First-principles data

Crystal  Space group  System  Theory  Remark  Result  measured
Pd2CoTi2Si4  P-3m1, #164  -  v2-sregTM  -  density of states N(E) averaged over approximately EF ± 0.2 eV 0.595 states/eV per atom  -
L10 CoPt  P4/mmm  +3.38% shear strain between [100] and [001]  LDA  -  net magnetic moment μ 1.02 μB/atom  unstrained CoPt (P4/mmm): net moment = 1.2 μB/atom
Ca2PN3  Cmce  -  PET-OMAD-S (machine-learned potential)  -  mean atomic volume 12.4 Å3/atom  -
dihafnium silicide (Hf2Si)  I4/mcm, #140  -  SevenNet-0 (machine-learned potential)  -  mean atomic volume 18.8 Å3/atom  -
In9Ag3SrBa2  Fmm2, #42  -  PET-MAD-S 1.6 (machine-learned potential)  -  Hill-averaged shear modulus GH 21.16 GPa; Young's modulus E in the Hill approximation 54.98 GPa; isotropic Poisson ratio (VRH) 0.299; vL (polycrystal) 3.285 km s⁻¹; polycrystalline transverse sound velocity 1.757 km s⁻¹; Debye temperature from elastic wave velocities 192.9 K  -
CoIr3  I4/mmm, #139  uniaxial [001] strain of -1%  GGA-PBEsol  -  net magnetic moment μ 0.31 μB/atom  -
Sr2TeSe2  I4/mmm  -  HSE  doubtful: two programs disagree under PBEsol  unit-cell parameter c 16.61 Å  -
scandium niobate (ScNbO4)  Cmmm, #65  uniaxial [100] strain of -0.8%  GGA-PBEsol  -  frequency of the lowest Γ-point optical mode (negative values denote imaginary frequencies) -125.3 cm-1; orientationally averaged electronic relative permittivity εr,∞ 5.819; polarization-averaged long-wavelength refractive index 2.412  -